Q: What does r2SCAN give for Au substituting for Ag in AgInTe2 in I-42d (1 in 8)?
A: The length of lattice vector a is 6.509 Å, the lattice parameter c is 12.83 Å, the average of the 4 shortest interatomic distances from the doping site is 2.753 Å and the relative change in volume per atom is -0.256 %.

Task: estimate the r2SCAN result for hexagonal In3 La3 Rh1 Sn2 in P-62m.
Answer: length of lattice vector a 7.766 Å, lattice parameter c 4.628 Å, density 7.566 g/cm3, mean nearest-neighbor separation 2.989 Å and shortest interatomic distance d_min 2.915 Å

Q: What does r2SCAN give for Li replacing Pd (site 1 of 3) in tetragonal Ag4 Pd5 Pt1 in P4/mmm (substitution level 1/20)?
A: The length of lattice vector a is 2.794 Å, the lattice parameter c is 20.19 Å, the average of the 12 shortest interatomic distances from the doping site is 2.812 Å and the relative change in volume per atom is -0.224 %.

Q: What does r2SCAN give for tetragonal Pt2 Sn1 Y2 in P4/mbm?
A: The length of lattice vector a is 7.717 Å, the lattice parameter c is 3.693 Å, the density is 10.37 g/cm3, the mean nearest-neighbor separation is 2.873 Å and the mean Sn–neighbor distance (14 nearest neighbors) is 3.339 Å.

Task: estimate the r2SCAN result for Ru substituting for Ga in zinc-blende GaP in F-43m (1 in 27).
Answer: length of lattice vector a 5.445 Å, average of the 4 shortest interatomic distances from the doping site 2.275 Å and relative change in volume per atom -0.372 %

Q: What does r2SCAN give for Cl replacing Se in tetragonal As1 Cu3 Se4 in I-42m (substitution level 1/16)?
A: The length of lattice vector a is 5.546 Å, the lattice parameter c is 11.16 Å, the average of the 4 shortest interatomic distances from the doping site is 2.552 Å and the relative change in volume per atom is 0.175 %.

Q: What does r2SCAN+D3(BJ) give for trigonal Hf3 S1 Te5 in P3m1?
A: The length of lattice vector a is 3.908 Å and the lattice parameter c is 19.94 Å.

Q: What does PBEsol give for rhombohedral F6 K1 U1 in R-3?
A: The length of lattice vector a is 7.652 Å, the lattice parameter c is 7.963 Å, the density is 4.826 g/cm3, the mean nearest-neighbor separation is 2.172 Å and the shortest interatomic distance d_min is 2.073 Å.

Q: What does r2SCAN give for Cd replacing Hf in rocksalt HfN in Fm-3m (3.7% Cd-doped)?
A: The length of lattice vector a is 4.533 Å, the average of the 6 shortest interatomic distances from the doping site is 2.337 Å and the relative change in volume per atom is 0.529 %.

Task: estimate the r2SCAN result for Au replacing Ir in tetragonal Co1 Ir1 Pt1 in I4mm (substitution level 1/18) (remark: doubtful).
Answer: length of lattice vector a 2.703 Å, lattice parameter c 11.20 Å, average of the 12 shortest interatomic distances from the doping site 2.736 Å and relative change in volume per atom 0.513 %

Task: estimate the r2SCAN+D3(BJ) result for As substituting for Se (next to 2 Ta and 1 Zr) in Zr2TaSe6 in P-1 (1 in 24).
Answer: length of lattice vector a 3.678 Å, b-axis lattice constant 7.673 Å, lattice parameter c 8.429 Å, average of the 3 shortest interatomic distances from the doping site 2.583 Å and relative change in volume per atom 0.281 %

Task: estimate the r2SCAN result for Ga replacing Zn (site 3 of 4) in monoclinic Cd3 S1 Se6 Zn4 in Cm (substitution level 1/12).
Answer: length of lattice vector a 13.72 Å, b-axis lattice constant 4.113 Å, lattice parameter c 12.44 Å, average of the 4 shortest interatomic distances from the doping site 2.540 Å and relative change in volume per atom 1.132 %

Task: estimate the r2SCAN+D3(BJ) result for W2S3Se in P2/m.
Answer: length of lattice vector a 5.538 Å, b-axis lattice constant 3.201 Å, lattice parameter c 12.60 Å, density 8.071 g/cm3, mean nearest-neighbor separation 2.423 Å and lattice parameter β (conventional cell) 90.50 °

Task: estimate the r2SCAN result for S replacing As in trigonal Al1 As1 In3 N3 in P3m1 (substitution level 1/4).
Answer: length of lattice vector a 3.641 Å, lattice parameter c 11.89 Å, average of the 4 shortest interatomic distances from the doping site 2.448 Å and relative change in volume per atom -0.199 %

Q: What does r2SCAN give for Pt replacing Ge in orthorhombic Cu2GeSe3 (substitution level 1/5)?
A: The length of lattice vector a is 3.985 Å, the b-axis lattice constant is 11.67 Å, the lattice parameter c is 5.528 Å, the average of the 4 shortest interatomic distances from the doping site is 2.438 Å and the relative change in volume per atom is -0.679 %.

Q: What does r2SCAN give for trigonal ordered Cd0.125Zn0.875Te in P3m1?
A: The length of lattice vector a is 4.346 Å and the lattice parameter c is 28.73 Å.

Task: estimate the r2SCAN result for Ta2CrC3 in P-3m1.
Answer: length of lattice vector a 3.131 Å and lattice parameter c 14.85 Å

Task: estimate the r2SCAN result for Cu substituting for Pd (site 4 of 4) in TaPd3 in P21/m (1 in 24).
Answer: length of lattice vector a 4.857 Å, b-axis lattice constant 5.470 Å, lattice parameter c 9.270 Å, average of the 12 shortest interatomic distances from the doping site 2.754 Å and relative change in volume per atom -0.480 %

Q: What does r2SCAN give for orthorhombic Ge1 Mg2 O4 in Imma?
A: The length of lattice vector a is 5.871 Å, the b-axis lattice constant is 5.891 Å and the lattice parameter c is 8.356 Å.

Q: What does r2SCAN give for Ga replacing Sn (8-fold site) in tetragonal Ba1 Pt1 Sn3 in I4mm (substitution level 1/15)?
A: The length of lattice vector a is 4.903 Å, the lattice parameter c is 11.15 Å, the average of the 2 shortest interatomic distances from the doping site is 2.562 Å and the relative change in volume per atom is -1.211 %.

Q: What does r2SCAN give for Al replacing Ge in tetragonal Ge2 O1 Sc4 in I4/mmm (substitution level 1/10)?
A: The length of lattice vector a is 4.158 Å, the lattice parameter c is 14.74 Å, the average of the 9 shortest interatomic distances from the doping site is 2.959 Å and the relative change in volume per atom is 0.627 %.

Task: estimate the r2SCAN result for tetragonal Nb4 Rh1 Ti4 in I4/mmm.
Answer: length of lattice vector a 9.725 Å and lattice parameter c 3.203 Å

Task: estimate the r2SCAN result for I replacing Se (next to 3 Cr and 1 Cu) in cubic Al1 Cr4 Cu1 Se8 in F-43m (6.25% I-doped).
Answer: length of lattice vector a 10.56 Å, average of the 4 shortest interatomic distances from the doping site 2.730 Å and relative change in volume per atom 2.234 %

Q: What does r2SCAN give for monoclinic Cu3 Pt2 in Pm?
A: The length of lattice vector a is 6.442 Å, the b-axis lattice constant is 2.706 Å and the lattice parameter c is 7.787 Å.

Q: What does r2SCAN give for orthorhombic O4 Ru1 W1 in Cmmm?
A: The length of lattice vector a is 6.765 Å, the b-axis lattice constant is 6.859 Å and the lattice parameter c is 2.826 Å.

In experiments on AgGaSe2 (I-42d), a = 5.98 Å (chalcopyrite, 300 K).
Task: estimate the r2SCAN result for chalcopyrite AgGaSe2.
Answer: length of lattice vector a 6.015 Å and lattice parameter c 11.00 Å

Task: estimate the r2SCAN result for rhombohedral Al1 Lu3 O6 in R-3.
Answer: length of lattice vector a 9.057 Å and lattice parameter c 10.42 Å

Q: What does r2SCAN give for Ge replacing Al (next to 4 Rh and 4 Ru) in tetragonal Al3 Co1 Rh1 Ru1 in P4mm (substitution level 1/12)?
A: The length of lattice vector a is 2.945 Å, the lattice parameter c is 8.747 Å, the average of the 8 shortest interatomic distances from the doping site is 2.559 Å and the relative change in volume per atom is 0.160 %.

When Cu1 Pt7 (Fm-3m) is measured, a = 7.789 Å (diffraction).
Q: What does r2SCAN give for cubic Cu1 Pt7 in Fm-3m?
A: The length of lattice vector a is 7.807 Å.

Q: What does r2SCAN give for cubic Cr1 W1 in Pm-3m?
A: The length of lattice vector a is 3.011 Å.

Task: estimate the PBEsol result for a thin (001)-oriented layer of Ag1 Mn1 Sn1 Te3 (roughly 9 angstroms thick, using the ordered phase's crystallographic axes).
Answer: length of lattice vector a 4.056 Å, b-axis lattice constant 7.963 Å, mean nearest-neighbor separation 2.797 Å and separation of the outermost nuclei along the surface normal 7.587 Å

Q: What does r2SCAN give for Lu substituting for Pb in rock-salt PbSe in Fm-3m (6.25% Lu)?
A: The length of lattice vector a is 6.158 Å, the average of the 6 shortest interatomic distances from the doping site is 2.881 Å and the relative change in volume per atom is -0.959 %.